W₃MoGeSi₇ (Pmm2) was studied in r2SCAN, where its E_form equals -0.28 eV/atom.
Within rSCAN, Cu2Ta2O7 (C2) is found to have a total magnetic moment per atom of 0.00 Bohr magnetons per atom.
GeSnSeTe (P-6m2) was studied in r²SCAN+D3(BJ), where its atomic volume equals 34.5 A^3/atom.
Experimentally, Ba2BiTaO6 (R-3) has a band gap of 3.2 eV (film, 40 nm, optical absorption). barium bismuth tantalum oxide (Ba₂BiTaO₆) (Pmm2) (constrained to the Pb₂BiTaO₆ lattice) was studied in PBEsol, where its theoretical band-gap energy equals 1.47 eV.